compound & space group & system & method & remark & result & observed \\
\hline
orthorhombic Ag-Au compound AgAu$_2$ & Immm, #71 & -1.5% biaxial strain parallel to (001) & LDA & - & softest optical mode frequency at q = 0 (negative if unstable) 73.96 cm^-1 & - \\
orthorhombic Ni-Pb compound NiPb$_2$ & Pnnm, #58 & - & revPBE & - & average volume per atom 24.9 Å³/atom & - \\
paraelectric LiNbO3 & R-3c & - & LDA & - & a-axis length 5.130 angstrom; lattice parameter c 13.56 angstrom; calculated density 4.767 g/cm³; average nearest-neighbor distance 1.936 angstrom; shortest Nb nearest-neighbor distance 1.968 angstrom & a = 5.138, c = 13.499 Å (diffraction); LiNbO3 (trigonal, R3c): density 4.65 g/cm³ \\
tetragonal scandium indium selenide (ScInSe$_3$) & I-4m2, #119 & +3% biaxial strain parallel to (001) & PBEsol & - & strain energy 13.92 meV/atom; average in-plane normal stress (+ tensile, − compressive) 2.855 GPa & - \\
Ga6P5As & C222 & - & PET-OMat-S (machine-learned potential) & - & compression modulus 73 GPa & - \\
trigonal ordered Cd$_{0.5}$Zn$_{0.5}$S & P3m1, #156 & - & HSE06+D3(BJ) & - & calculated direct gap E$_g$,dir 2.577 eV & - \\
rutile GeO$_2$ & - & - & PBEsol+D3(BJ) & - & compression modulus 212 GPa & bulk modulus 250 GPa (rutile type) \\
trigonal VReSTe$_3$ & P3m1, #156 & pressure: 4 GPa & r2SCAN+D3(BJ) & - & density of states within about 0.2 eV of the Fermi energy 0.850 states/eV per atom & - \\
half-Heusler ZrPtGe & F-43m & on the lattice of TiPtGe & GW (G0W0 from PBE) & - & calculated direct gap E$_g$,dir 2.515 eV & - \\
monoclinic ordered Ge$_{0.75}$Si$_{0.25}$ & C2/m, #12 & -1.6% biaxial strain parallel to (100) & GFN1-xTB (tight binding) & - & average volume per atom 23.2 Å³/atom & - \\
Hf2NO & R-3m & - & MACE-MPA-0 (machine-learned potential) & - & E$_{form}$ -2.11 eV per atom & - \\
rock-salt NaCl & Fm-3m & - & PBE & - & calculated direct gap E$_g$,dir 5.176 eV & band gap 8.5 eV (NaCl structure, approximate value) \\
B$_2$PN & - & nanosheet, uniaxial Δa/a$_0$ = +0.8%, with a the shortest lattice vector & PBE & - & VBM depth below vacuum 5.05 eV & - \\
orthorhombic Cd$_4$SSe$_2$Te & Pmm2, #25 & - & PBE & doubtful: it includes the strain energy of another functional's geometry & E$_{form}$ -0.57 eV per atom & - \\
magnesium oxide (MgO) & - & - & WC & - & G$_{VRH}$ 124.7 GPa; E$_{Hill}$ 290.8 GPa; Poisson's ratio (Hill) 0.166; v$_L$ (polycrystal) 9.414 km s⁻¹; v$_t$ (polycrystal) 5.958 km s⁻¹; elastic Debye temperature θ$_D$ 920.5 K & shear modulus 130 GPa, Young's modulus 310 GPa (ceramic, 298 K), Poisson's ratio 0.175, longitudinal speed of sound 9.692 km/s (periclase, single crystal, 298 K, isotropic average from single-crystal data), transverse speed of sound 5.997 km/s (periclase, polycrystal, 298 K, ultrasonic interferometry), Debye temperature 946 K (limit as T approaches 0 K) \\
monoclinic Ti$_3$CrCN$_3$ & Cm, #8 & -1% uniaxial strain parallel to [001] & CHGNet 0.3.0 (machine-learned potential) & - & average volume per atom 9.4 Å³/atom & - \\
Ru7Co & Im-3m & - & PBEsol & doubtful & E$_{form}$ 0.61 eV per atom & - \\
tetragonal yttrium scandium indium nitride (YSc$_2$InN$_4$) & I-4m2, #119 & - & LDA & - & elastic Debye temperature θ$_D$ 674.5 K & - \\
orthorhombic magnesium cobalt fluoride (MgCoF$_4$) & Cmmm, #65 & - & PBEsol & - & average volume per atom 11.2 Å³/atom & - \\
monoclinic ordered Sn$_{0.25}$Ge$_{0.125}$Si$_{0.625}$ & Cm, #8 & +1% uniaxial strain parallel to [100] & PBEsol & - & longest Si bond length in the first coordination shell 2.574 angstrom; mean ε$_{trans}$ -0.267 % & - \\
hexagonal LiO & P63/mmc & +1% uniaxial strain along [11-20], other dimensions held & PBEsol & - & softest optical mode frequency at q = 0 (negative if unstable) 131.8 cm^-1; mean high-frequency relative permittivity 3.203; zero-frequency electronic refractive index (directional average) 1.790 & - \\
Pt2Sb & P4/nmm & - & PBE & - & a-axis length 3.997 angstrom; lattice parameter c 7.000 angstrom; calculated density 15.20 g/cm³; average nearest-neighbor distance 2.759 angstrom & - \\
β-Si$_3$N$_4$ & P6$_3$/m, #176 & - & PBEsol & - & direction-averaged hole mass m$_h$ (harmonic mean) 1.012 m0 & - \\
tetragonal scandium niobium sulfide (ScNbS$_4$) & I-4, #82 & - & B3LYP & - & calculated direct gap E$_g$,dir 3.354 eV & - \\
cubic barium aluminum tantalum oxide (Ba$_2$AlTaO$_6$) & Fm-3m, #225 & - & vdW-DF-C09 & without LO-TO splitting & top zone-centre optical mode 781 cm^-1 & - \\
TiTa5Ru6 & P2/m & at 3 GPa & PET-OMAD-S (machine-learned potential) & - & average volume per atom 15.1 Å³/atom & - \\
rhombohedral iron chloride (FeCl$_2$) & R-3m, #166 & - & LDA & - & average volume per atom 18.2 Å³/atom & volume 21.91 Å³/atom (diffraction) \\
tetragonal barium titanium tin oxide (Ba$_2$TiSnO$_6$) & P4/mmm, #123 & +1.2% uniaxial strain parallel to [001] & PBE & doubtful & direction-averaged hole mass m$_h$ (harmonic mean) 1.168 m0 & - \\
tetragonal strontium lanthanum gallium oxide (SrLaGaO$_4$) & I4mm, #107 & +1.5% biaxial strain parallel to (110) & PET-OMat-S (machine-learned potential) & - & average volume per atom 13.9 Å³/atom & - \\
tetragonal Pt-Zn-In compound Pt$_6$ZnIn & P4/mmm, #123 & - & MACE-MPA-0 (machine-learned potential) & - & E$_{form}$ -0.34 eV per atom & - \\
orthorhombic Ru-Ni-Al compound RuNiAl$_2$ & Cmmm, #65 & +2% uniaxial strain parallel to [100] & PBEsol & - & average volume per atom 12.6 Å³/atom & - \\
monoclinic niobium molybdenum vanadium oxide (Nb$_2$MoVO$_8$) & Pm, #6 & -1% uniaxial strain parallel to [100] & BLYP & - & net magnetic moment μ 0.15 μ_B/atom & - \\